Computed values

TaCoBa4O8 (space group Cmmm); PBE+U; volume: 16 Å³/atom
Sn2Si5Ge (space group P3m1), uniaxially strained by -1% along [11-20]; MACE-MPA-0 (machine-learned potential); volume: 24 Å³/atom
Au2O3Cl (space group R-3m); PBEsol; volume: 16 Å³/atom
rock-salt PbTe (space group Fm-3m); SCAN; volume: 34 Å³/atom; vs experiment: volume = 33.90 Å³/atom (diffraction)
TiLa2CaO6 (space group P21/c), uniaxially strained by +0.75% along [010]; LDA; volume: 13 Å³/atom
MoNbTa2C4 (space group C2/m); PBEsol; volume: 11 Å³/atom
cubic BiAlO3, under an applied pressure of 10 GPa; r2SCAN+SOC; volume: 10 Å³/atom
GeSiO4 (space group P21/c); PET-OMAD-S+D3(BJ) (machine-learned potential); volume: 8 Å³/atom
CuTa (space group Pm-3m); PET-OMat-S (machine-learned potential); volume: 15 Å³/atom
ZnAg (space group P4/mmm), initial space group P4/mmm; MACE-MPA-0 (machine-learned potential) (remark: doubtful); volume: 16 Å³/atom; vs experiment: ZnAg (Pm-3m): volume = 15.72 Å³/atom (diffraction)
AlAgCo2 (space group P-6m2); PBE; volume: 13 Å³/atom
SbGaP2 (space group P-4m2); PBE; volume: 25 Å³/atom
Ca3NSb (space group Pm-3m); PBEsol; volume: 22 Å³/atom; vs experiment: volume = 22.87 Å³/atom (diffraction)
FeCrB2 (space group I41md); PBE; volume: 8 Å³/atom
SnTa6Ge (space group Pm-3), biaxial ε_∥ = +1.5%, (001) plane; PBE; volume: 18 Å³/atom
AgCo3 (space group P-6m2); PBEsol; volume: 12 Å³/atom
wurtzite zinc sulfide (space group P63mc); PET-OMat-S (machine-learned potential); volume: 20 Å³/atom; vs experiment: volume = 19.81 Å³/atom (diffraction)
fcc gold; optB88-vdW; volume: 18 Å³/atom; vs experiment: volume = 16.88 Å³/atom (293 K, diffraction)
Pt5Si6 (space group C2/c), under an applied pressure of 6 GPa; PBEsol; volume: 15 Å³/atom
ZnCd2F6 (space group Immm), under an applied pressure of 12 GPa; rev-vdW-DF2; volume: 11 Å³/atom
tin dioxide (space group P42/nmc); r²SCAN; volume: 11 Å³/atom; vs experiment: SnO2 (P42/mnm): volume = 11.91 Å³/atom (diffraction)
Lu2LaSbO6 (space group R32); PBE; volume: 15 Å³/atom
SnZrSSe3 (space group P3m1), biaxial ε_∥ = +2.4%, (0001) plane; r2SCAN+D3(BJ); volume: 26 Å³/atom
Hg6STe5 (space group Cm); Stillinger-Weber (force field); volume: 32 Å³/atom